Calculated properties

With PBEsol, we obtain for ordered Ga$_{0.75}$Al$_{0.25}$As (space group I-42m) (+1% strain applied along the [100] axis) a lowest optical phonon at the zone centre (negative if imaginary) of 75.04 cm⁻¹. Calculations on MgZn3O4 (space group Pmm2) (-1.5% biaxial strain in the (001) plane) with PBE yield a lowest optical phonon at the zone centre (negative if imaginary) of 87.08 cm⁻¹. Calculations on Mg5ZnS5Se (space group P2) with PET-OMAD-S (machine-learned potential) yield a lowest optical phonon at the zone centre (negative if imaginary) of 75.53 cm⁻¹. Calculations on hexagonal-diamond Ge (space group P6$_{3}$/mmc) with GFN1-xTB (tight binding) yield a lowest optical phonon at the zone centre (negative if imaginary) of 48.31 cm⁻¹. With SevenNet-l3i5 (machine-learned potential), we obtain for fluorite-type CoSi$_{2}$ (space group Fm-3m) ((111)-plane biaxial strain: -1.5%, cell clamped out of plane) a lowest optical phonon at the zone centre (negative if imaginary) of 309.7 cm⁻¹. Calculations on Al$_{6}$PAs$_{3}$Sb$_{2}$ (space group P3m1) with PET-OMat-S (machine-learned potential) yield a lowest optical phonon at the zone centre (negative if imaginary) of 35.61 cm⁻¹. With PBE, we obtain for wurtzite AlN (space group P6$_{3}$mc) (applied [0001]–[1-100] shear of +1.2%) a lowest optical phonon at the zone centre (negative if imaginary) of 237.2 cm⁻¹ and a mean electronic relative permittivity of 4.543. In the lab, unstrained AlN (P63mc) shows an electronic permittivity of 4.6. Calculations on InGaN2 (space group Pmc21) (+0.75% uniaxial strain along [010]) with PET-MAD-S 1.6 (machine-learned potential) yield a lowest optical phonon at the zone centre (negative if imaginary) of 92.02 cm⁻¹. Calculations on cubic CdF$_{2}$ with r²SCAN yield a lowest optical phonon at the zone centre (negative if imaginary) of 223.7 cm⁻¹, a mean electronic relative permittivity of 2.647, a long-wavelength refractive index (mean over directions) of 1.627 and a birefringence (extraordinary less ordinary index) of 0.000. Experiment gives CdF2 (Fm-3m) an electronic permittivity of 2.4 and a refractive index of 1.56 (at 589 nm, 298 K). Calculations on HfNbTi2O8 (space group Cmmm) with CHGNet 0.3.0 (machine-learned potential) yield a lowest optical phonon at the zone centre (negative if imaginary) of 55.23 cm⁻¹. Calculations on HfSSe (space group C2/m) with rev-vdW-DF2 yield a lowest optical phonon at the zone centre (negative if imaginary) of 56.32 cm⁻¹. With LDA, we obtain for NaZnAs (space group P4/nmm) (+0.75% (001) biaxial strain) a lowest optical phonon at the zone centre (negative if imaginary) of 69.71 cm⁻¹. With PBEsol, we obtain for antifluorite Rb$_{2}$S (space group Fm-3m) (2 GPa) a lowest optical phonon at the zone centre (negative if imaginary) of 93.39 cm⁻¹, a mean electronic relative permittivity of 3.338, a long-wavelength refractive index (mean over directions) of 1.827 and a birefringence (extraordinary less ordinary index) of 0.000. With PBEsol, we obtain for RuAl2 (space group I4/mmm) (-0.5% biaxial strain in the (001) plane) a lowest optical phonon at the zone centre (negative if imaginary) of 253.8 cm⁻¹. With PBE, we obtain for In3GaAs4 (space group P-43m) (on the lattice of In3GaSb4) (remark: doubtful) a lowest optical phonon at the zone centre (negative if imaginary) of 54.42 cm⁻¹. With MACE-MPA-0 (machine-learned potential), we obtain for SrPbZrOsO$_{6}$ (space group I-4) a lowest optical phonon at the zone centre (negative if imaginary) of -44.58 cm⁻¹.